Calculated properties

## I in C2, neutral I vacancy (site 1 of 4), 24-atom cell
optPBE-vdW results
net spin magnetisation per cell: 0.998 μ_B
largest on-site spin moment: 0.117 μ_B

## Ga₂IrTi₅ in No. 139
MACE-MPA-0 (machine-learned potential) results
min. optical phonon freq. at Γ (imag. as negative): 82.07 1/cm

## 1T-TaS₂, two-dimensional structure, 2 layers
rev-vdW-DF2 results
workfunction: 5.3 eV
observed: TaS2 (P-3m1): work function = 5.2 eV

## MnNiSe3 in R-3, (0001) surface, 10.5 Å film
DFT-PBEsol results
average nearest-neighbor distance ⟨dNN⟩: 2.415 Å
height difference between the highest and lowest nuclei in the film: 7.954 Å
minimum interatomic distance: 2.394 Å

## TlLiNa₂Cl₆ in No. 146, neutral vacancy on the chlorine sublattice (V_Cl) (site 1 of 2), 40-atom cell
DD-r2SCANH results
remark: doubtful
computed width of the largest electronic gap close to EF: 2.744 eV

## ZrHf₂SiC₄ in No. 156, indium replacing silicon (In_Si), 1 in 4
PET-OMat-S+D3(BJ) (machine-learned potential) results
substitutional energy: 1.1 eV

## Fe₂O₃ in No. 167, cobalt replacing iron (Co_Fe), 1 in 16
DFT-r2SCAN results
remark: doubtful: the cells may be in different spin or electronic states, so their differences needn't come from the stated change
substitutional energy: -3.5 eV

## MoO₂Cl₂ in No. 9, two-dimensional structure, 1 layer
DFT-HSE06 results
computed min. direct gap: 3.382 eV

## R-Nb2O5 in C2/m, P substituting for O (next to 3 Nb), 1 in 30
DFT-HSE06 results
remark: doubtful: the result may have an error that comes from the set-up or the analysis
⟨d⟩ from the doped site to its 3 NNs: 2.494 Å

## Rh₂CaO₆ in No. 162, neutral native rhodium interstitial (Rhᵢ), 27-atom cell
DFT-PBEsol results
DOS within ~0.4 eV of EF: 0.687 states/eV per atom
spin polarization ratio near the Fermi energy: -2.29 %
net spin magnetisation per cell: 3.278 μ_B
largest on-site spin moment: 0.421 μ_B

## Ga2GeSe in I-42d
DFT-PBEsol results
elastic-constant Debye temperature TD: 289.2 K

## Hf₂GeSb in No. 160
DFT-r2SCAN results
unit-cell parameter a: 3.904 Å
length of lattice vector c: 20.05 Å

## Pd₃S₄ in No. 227, neutral native palladium interstitial (Pdᵢ), 56-atom cell, S-rich
r2SCAN+rVV10 results
remark: doubtful
defect formation enthalpy ΔHf: 1.6 eV

## Al₅TaTi₄ (110) in No. 10, 10.3 Å film
v2-sregTM results
computed bandgap energy: 0.0 eV

## InHg₂AgS₄ in No. 121, aluminum replacing mercury (Al_Hg), 1 in 8
DFT-HSE06 results
computed width of the largest electronic gap close to EF: 0.994 eV
computed E_LUMO − E_HOMO: 0.000 eV

## Nb3In in P4/mmm, Sn substituting for In, 1 in 8
DFT-r2SCAN results
substitutional energy: -0.2 eV

## MnFe3PtPd, (110) film, about 8 Å thick (on the ordered crystal's own axes), with Cr for the outermost Mn
DFT-r2SCAN results
remark: doubtful
workfunction: 4.8 eV

## AlVZnO₄ in No. 74, manganese replacing vanadium (Mn_V), 1 in 4
DFT-HSE06 results
net spin magnetisation per cell: 10 μ_B
largest on-site spin moment: 3.528 μ_B

## AlCu₂Pt in No. 119
DFT-PBEsol results
elastic-constant Debye temperature TD: 324.6 K

## La₄GePTe₂ in No. 10, selenium replacing phosphorus (Se_P), 1 in 4
SevenNet-l3i5 (machine-learned potential) results
substitutional energy: -0.7 eV

## Mo₃TiSe₂Te₆ in No. 156, neutral vacancy on the selenium sublattice (V_Se) (next to 3 Ti), 36-atom cell
vdW-DF-C09 results
remark: doubtful: a reported test of magnetic order or of stability may not show what is said of it
DOS within ~0.4 eV of EF: 0.185 states/eV per atom

## CaMgAuIn in C2/m, (110) surface, 4.1 Å film
HSE12s+SOC results
remark: doubtful: it includes the strain energy of another functional's geometry
surface energy: 0.8 J m-2

## SnIn₄O₈ in No. 12, neutral vacancy on the indium sublattice (V_In) (4-fold site), 26-atom cell, from the pure elements
SevenNet-l3i5 (machine-learned potential) results
defect formation enthalpy ΔHf: 8.2 eV

## PtSnS₄ in No. 12
rev-vdW-DF2 results
average volume per atom: 21 Å^3/atom